| compound | symmetry | system | functional | remark | result | measured |
|---|---|---|---|---|---|---|
| MgHg2SSe2 | Cmc21 | (010) surface, 3.6 Å film | HSE12s | - | calculated smallest direct gap 2.420 eV | - |
| tetragonal Ba2CuTeO6 | I4/mmm | neutral interstitial H, 30-atom cell, from the pure elements | PBEsol | - | formation energy -0.74 eV | - |
| (110) cubic AgSnSb surface | F-43m | 7.1 Å film | LAK | doubtful: the gap is so narrow that the bands may be crossed or inverted | calculated smallest direct gap 0.426 eV | - |
| triclinic Zn3As2O8 | P-1 | - | r2SCAN+D3(BJ) | - | hole mass (harmonic mean over directions) 1.679 m_e; highest zone-centre vibration of the computed cell 865.1 cm⁻¹ | - |
| Ni3Co | P63/mmc | - | PBEsol+SOC | - | density of states within about 0.4 eV of the Fermi level 1.424 states/eV per atom; largest spin moment on one atom 1.738 μB; largest orbital moment on one atom, in size 0.085 μB | Ni3Co (alloy, Fm-3m): ordered moment = 1.9 μB (for Co, neutron diffuse scattering) |
| tetragonal Ti2Rh | I4/mmm | Cu dopant on a Ti site, 1 in 18 | BLYP | - | density of states within about 0.4 eV of the Fermi level 0.834 states/eV per atom | - |
| orthorhombic CoNiSi4 | Pmmn | neutral interstitial H, 24-atom cell, from the pure elements | AM05 | doubtful: it includes the strain energy of another functional's geometry | formation energy 0.81 eV | - |
| Sr3HfGe2O9 | P-3m1 | Bi substituting for Ge, 1 in 6 | PBEsol | - | calculated widest gap near the Fermi level 1.994 eV; calculated gap between filled and empty levels 0.000 eV | - |